[PBEsol] V2H [I41/amd]: resistivity from phonons at 300 K (in the basal plane) = 21.55 μΩ cm, resistivity from phonons at 300 K (along c) = 32.10 μΩ cm, electron-phonon coupling constant λ = 0.620, electrons' mean free path at 300 K = 3.706 nm
[PBEsol] ZnGeAs2 [R3m] (remark: doubtful): resistivity from phonons at 300 K (in the basal plane) = 49.88 μΩ cm, resistivity from phonons at 300 K (along c) = 80.96 μΩ cm, electron-phonon coupling constant λ = 0.228, electrons' mean free path at 300 K = 10.47 nm
[r2SCAN] Al3RuNb2 [P63/mmc]: resistivity from phonons at 300 K (in the basal plane) = 53.35 μΩ cm, resistivity from phonons at 300 K (along c) = 37.27 μΩ cm, electron-phonon coupling constant λ = 0.461, electrons' mean free path at 300 K = 3.586 nm
[r2SCAN] TiZn3 [P63/mmc], on the lattice of ZrZn3: resistivity from phonons at 300 K (in the basal plane) = 51.44 μΩ cm, resistivity from phonons at 300 K (along c) = 58.56 μΩ cm, electron-phonon coupling constant λ = 0.647, electrons' mean free path at 300 K = 3.437 nm
[PBEsol] Rh2Ti [P63/mmc]: resistivity from phonons at 300 K (in the basal plane) = 41.30 μΩ cm, resistivity from phonons at 300 K (along c) = 15.72 μΩ cm, electron-phonon coupling constant λ = 0.358, electrons' mean free path at 300 K = 5.717 nm
[r2SCAN] RhPdCaGe2 [I-4m2]: resistivity from phonons at 300 K (in the basal plane) = 26.67 μΩ cm, resistivity from phonons at 300 K (along c) = 22.24 μΩ cm, electron-phonon coupling constant λ = 0.376, electrons' mean free path at 300 K = 6.343 nm
[PBEsol] Sc3GeTe2 [P-3m1], on the lattice of Y3GeTe2: resistivity from phonons at 300 K (in the basal plane) = 54.08 μΩ cm, resistivity from phonons at 300 K (along c) = 57.50 μΩ cm, electron-phonon coupling constant λ = 0.351, electrons' mean free path at 300 K = 4.453 nm
[r2SCAN] ZnTi4SiC2 [P-6m2]: resistivity from phonons at 300 K (in the basal plane) = 19.36 μΩ cm, resistivity from phonons at 300 K (along c) = 137.7 μΩ cm, electron-phonon coupling constant λ = 0.322, electrons' mean free path at 300 K = 7.161 nm
[r2SCAN] Zn2AgV [P4/mmm]: resistivity from phonons at 300 K (in the basal plane) = 18.09 μΩ cm, resistivity from phonons at 300 K (along c) = 24.90 μΩ cm, electron-phonon coupling constant λ = 0.371, electrons' mean free path at 300 K = 6.516 nm
[PBEsol] Al2C [P-3m1]: resistivity from phonons at 300 K (in the basal plane) = 12.94 μΩ cm, resistivity from phonons at 300 K (along c) = 12.10 μΩ cm, electron-phonon coupling constant λ = 0.271, electrons' mean free path at 300 K = 18.83 nm
[r2SCAN] rock salt TiN [Fm-3m], +1.5% isotropic strain within the (001) plane: resistivity from phonons at 300 K (in the basal plane) = 21.52 μΩ cm, resistivity from phonons at 300 K (along c) = 16.25 μΩ cm, electron-phonon coupling constant λ = 0.841, electrons' mean free path at 300 K = 3.282 nm; vs measured: unstrained TiN (Fm-3m): resistivity 22 μΩ cm (298 K); unstrained TiN (NaCl type, Fm-3m): resistivity 22 μΩ cm
[PBEsol] VTiZr2N4 [P3m1], constrained to the Zr2TiNbN4 lattice: resistivity from phonons at 300 K (in the basal plane) = 151.7 μΩ cm, resistivity from phonons at 300 K (along c) = 38.67 μΩ cm, electron-phonon coupling constant λ = 0.740, electrons' mean free path at 300 K = 2.062 nm
[r2SCAN] AuNb4SiC2 [P-6m2]: resistivity from phonons at 300 K (in the basal plane) = 49.92 μΩ cm, resistivity from phonons at 300 K (along c) = 85.33 μΩ cm, electron-phonon coupling constant λ = 0.614, electrons' mean free path at 300 K = 3.969 nm
[PBEsol] MoZrTi2N4 [P-6m2] (remark: doubtful): resistivity from phonons at 300 K (in the basal plane) = 73.91 μΩ cm, resistivity from phonons at 300 K (along c) = 498.2 μΩ cm, electron-phonon coupling constant λ = 0.992, electrons' mean free path at 300 K = 1.317 nm
[r2SCAN] IrNiRu [I4mm]: resistivity from phonons at 300 K (in the basal plane) = 10.10 μΩ cm, resistivity from phonons at 300 K (along c) = 14.32 μΩ cm, electron-phonon coupling constant λ = 0.457, electrons' mean free path at 300 K = 4.855 nm
[r2SCAN] TiScB4 [P6/mmm] (remark: doubtful: two programs disagree under PBEsol): resistivity from phonons at 300 K (in the basal plane) = 6.776 μΩ cm, resistivity from phonons at 300 K (along c) = 7.956 μΩ cm
[r2SCAN] Ti2Ge [P-62m]: resistivity from phonons at 300 K (in the basal plane) = 93.12 μΩ cm, resistivity from phonons at 300 K (along c) = 16.34 μΩ cm, electron-phonon coupling constant λ = 0.228, electrons' mean free path at 300 K = 6.756 nm
[r2SCAN] SrCaRh2Ge2 [P4mm]: resistivity from phonons at 300 K (in the basal plane) = 44.25 μΩ cm, resistivity from phonons at 300 K (along c) = 42.50 μΩ cm, electron-phonon coupling constant λ = 0.532, electrons' mean free path at 300 K = 4.545 nm
[r2SCAN] alpha-Ta, uniaxially strained by +2.4% along [111], zero transverse strain: resistivity from phonons at 300 K (in the basal plane) = 16.47 μΩ cm, resistivity from phonons at 300 K (along c) = 16.33 μΩ cm, electron-phonon coupling constant λ = 1.094, electrons' mean free path at 300 K = 3.023 nm; vs measured: unstrained Ta (Im-3m): resistivity 12.2 μΩ cm (single crystal, 273 K, dc potential probes), resistivity 13 μΩ cm (293 K), electron–phonon coupling constant 0.65
[r2SCAN] NiRuMo2 [I4/mmm]: resistivity from phonons at 300 K (in the basal plane) = 8.782 μΩ cm, resistivity from phonons at 300 K (along c) = 11.48 μΩ cm, electron-phonon coupling constant λ = 0.425, electrons' mean free path at 300 K = 9.436 nm
[PBEsol] Ti3N2 [R-3c]: resistivity from phonons at 300 K (in the basal plane) = 39.15 μΩ cm, resistivity from phonons at 300 K (along c) = 25.99 μΩ cm, electron-phonon coupling constant λ = 0.290, electrons' mean free path at 300 K = 6.131 nm
[r2SCAN] Zr2Nb2Cu [I4/mmm]: resistivity from phonons at 300 K (in the basal plane) = 33.57 μΩ cm, resistivity from phonons at 300 K (along c) = 78.67 μΩ cm, electron-phonon coupling constant λ = 0.767, electrons' mean free path at 300 K = 2.573 nm
[r2SCAN] Ir3Re [P63/mmc]: resistivity from phonons at 300 K (in the basal plane) = 21.59 μΩ cm, resistivity from phonons at 300 K (along c) = 22.48 μΩ cm, electron-phonon coupling constant λ = 0.680, electrons' mean free path at 300 K = 3.771 nm
[r2SCAN] GaPtLaAg2 [I4mm]: resistivity from phonons at 300 K (in the basal plane) = 23.20 μΩ cm, resistivity from phonons at 300 K (along c) = 22.23 μΩ cm, electron-phonon coupling constant λ = 0.293, electrons' mean free path at 300 K = 9.320 nm